Calculated properties

When the (010) CuAl3 surface (R-3m) (5.6 Å film) is calculated with PBE, the work function is 4.2 eV.

We ran LDA on CuZn (R-3m) (remark: doubtful) and found that its mean density of states in a window of roughly ±0.4 eV centred on EF is 0.241 states/eV per atom.

When Sc5InN6 (C2/m) is calculated with RPBE, the calculated E_gap is 0.6 eV.

When CoAl2 (P2/m) is calculated with PBE, the enthalpy of formation is -0.3 eV/atom.

We ran WC on the (001) FeB-type HfSi surface (13.0 Å film) (remark: doubtful: it includes the strain energy of another functional's geometry) and found that its surface energy σ is 2.6 J/m².

As measured, HfTiO4 (orthorhombic, Pbcn) has an optical gap of 3.42 eV (film, annealed, indirect allowed transition, XPS Hf:Ti 0.38:0.62, optical absorption). When a neutral Ti-on-Hf antisite in HfTiO4 (I-4m2) (under -1.6% of biaxial strain in the (001) plane, 30-atom cell) is calculated with AM05, the calculated maximum gap around the Fermi energy is 2.440 eV and the calculated energy gap between occupied and unoccupied states is 2.440 eV.

We ran PET-MAD-S 1.6+D3(BJ) (machine-learned potential) on Cs3Rb2Ca2As3 (Imm2) and found that its B0 is 21 GPa.

We ran PBE on Ga-I (remark: doubtful) and found that its mean carrier speed at the Fermi energy is 7.248 10⁵ m/s.

In the lab, ScAs (Fm-3m) shows a band gap of 0 eV (metallic, no gap). We ran LDA on rock-salt ScAs and found that its calculated E_gap is 0.0 eV.

Experimentally, KBr (phase not stated) has a band gap of 7.4 eV (single crystal, direct). When KBr (Pm-3m) is calculated with r2SCAN, the calculated maximum gap around the Fermi energy is 4.774 eV and the calculated energy gap between occupied and unoccupied states is 4.774 eV.

We ran r2SCAN on a neutral Mg vacancy (site 1 of 2) in Mg3Zn2O5 (R-3m) (40-atom cell) (remark: doubtful) and found that its calculated maximum gap around the Fermi energy is 2.998 eV.

When Ni2MgSn (Fm-3m) is calculated with PBEsol, the enthalpy of formation is -0.3 eV/atom.